Computed values

According to rev-vdW-DF2, HTaTe2 in R3m has a C33 of 40.25 GPa, a C44 of 13.86 GPa and a Poisson's ratio from the Hill-averaged bulk and shear moduli of 0.221.
According to PBEsol, BaGaGeZn2 in I4mm has a C33 of 90.49 GPa, a C44 of 52.76 GPa, a direction-averaged ωp of 4.611 eV, an in-plane Drude plasma frequency of 4.810 eV, an ωp ∥ c of 4.186 eV and a ρ0λ along c of 18.48 10⁻¹⁶ Ω m².
At the HISS level, Ba2Pt3 in P-3m1 shows a C33 of 29.08 GPa, a C44 of 1.91 GPa, a highest Gamma-point phonon wavenumber of the calculated cell of 165.2 1/cm and a Poisson's ratio from the Hill-averaged bulk and shear moduli of 0.291.
According to LDA, PPdSr in I41md has a C33 of 178.8 GPa, a C44 of 41.63 GPa, a Poisson's ratio from the Hill-averaged bulk and shear moduli of 0.313, a polycrystalline longitudinal sound velocity of 4.917 km s⁻¹, a vt (polycrystal) of 2.566 km s⁻¹ and an elastic Debye temperature θD of 311.5 K.
At the PBEsol level, In2La4O in I4/mmm shows a C33 of 67.13 GPa, a C44 of 7.53 GPa, a Poisson's ratio from the Hill-averaged bulk and shear moduli of 0.360, a polycrystalline longitudinal sound velocity of 3.484 km s⁻¹, a vt (polycrystal) of 1.631 km s⁻¹ and an elastic Debye temperature θD of 178.5 K.
According to HSE06, CuIr4 in I4/m has a C33 of 531.2 GPa, a C44 of 222.3 GPa, a Poisson's ratio from the Hill-averaged bulk and shear moduli of 0.267, a polycrystalline longitudinal sound velocity of 5.375 km s⁻¹, a vt (polycrystal) of 3.029 km s⁻¹ and an elastic Debye temperature θD of 420.2 K.
At the PBEsol level, NbRuB in P-62m shows a C33 of 386.2 GPa, a C44 of 191.5 GPa, a Poisson's ratio from the Hill-averaged bulk and shear moduli of 0.279, a polycrystalline longitudinal sound velocity of 7.302 km s⁻¹, a vt (polycrystal) of 4.045 km s⁻¹ and an elastic Debye temperature θD of 585.2 K. In experiments on NbRuB (Pmma), the Debye temperature is 468 K (from the low-temperature heat capacity).
According to PBEsol, Li3ScAs2 in P-3m1 has a C33 of 116.5 GPa, a C44 of 51.68 GPa, a Poisson's ratio from the Hill-averaged bulk and shear moduli of 0.179, a polycrystalline longitudinal sound velocity of 5.762 km s⁻¹, a vt (polycrystal) of 3.602 km s⁻¹ and an elastic Debye temperature θD of 473.0 K.
According to revPBE0, HgI6RhTl in P312 has a C33 of 11.32 GPa, a C44 of 3.38 GPa, a Poisson's ratio from the Hill-averaged bulk and shear moduli of 0.366, a polycrystalline longitudinal sound velocity of 1.727 km s⁻¹, a vt (polycrystal) of 0.795 km s⁻¹ and an elastic Debye temperature θD of 76.25 K.
At the HSE06 level, CaLa2SnN in P4/mmm shows a C33 of 114.6 GPa, a C44 of 54.95 GPa, a Poisson's ratio from the Hill-averaged bulk and shear moduli of 0.218, a polycrystalline longitudinal sound velocity of 4.834 km s⁻¹, a vt (polycrystal) of 2.902 km s⁻¹ and an elastic Debye temperature θD of 324.4 K.
At the PBEsol level, Ge2NbTi3 in I4mm shows a C33 of 311.9 GPa, a C44 of 70.02 GPa, a Poisson's ratio from the Hill-averaged bulk and shear moduli of 0.317, a polycrystalline longitudinal sound velocity of 5.965 km s⁻¹, a vt (polycrystal) of 3.087 km s⁻¹ and an elastic Debye temperature θD of 409.6 K.
According to rev-vdW-DF2, ScSI in R-3m has a C33 of 30.95 GPa, a C44 of 8.60 GPa, a Poisson's ratio from the Hill-averaged bulk and shear moduli of 0.337 and a harmonic mean of the directional hole effective masses of 0.689 m₀.
At the PBEsol level, CuLa2NiSb2 in P-6m2 shows a C33 of 102.2 GPa, a C44 of 46.42 GPa, a direction-averaged ωp of 2.431 eV, an in-plane Drude plasma frequency of 2.784 eV, an ωp ∥ c of 1.493 eV and a direction-averaged ρλ of 19.50 10⁻¹⁶ Ω m².
At the PBEsol level, ScTiSnN in P-3m1 shows a C33 of 257.5 GPa, a C44 of 85.39 GPa, a Poisson's ratio from the Hill-averaged bulk and shear moduli of 0.233, a polycrystalline longitudinal sound velocity of 6.366 km s⁻¹, a vt (polycrystal) of 3.757 km s⁻¹ and an elastic Debye temperature θD of 499.4 K.
According to PBEsol, CsSeTeY in R3m has a C33 of 68.23 GPa, a C44 of 19.79 GPa, a Poisson's ratio from the Hill-averaged bulk and shear moduli of 0.260, a polycrystalline longitudinal sound velocity of 3.385 km s⁻¹, a vt (polycrystal) of 1.928 km s⁻¹ and an elastic Debye temperature θD of 196.1 K.
At the PBEsol level, Pt2Ta5Zr in P-4m2 shows a C33 of 428.5 GPa, a C44 of 76.44 GPa, a Poisson's ratio from the Hill-averaged bulk and shear moduli of 0.299, a polycrystalline longitudinal sound velocity of 4.699 km s⁻¹, a vt (polycrystal) of 2.516 km s⁻¹ and an elastic Debye temperature θD of 323.5 K.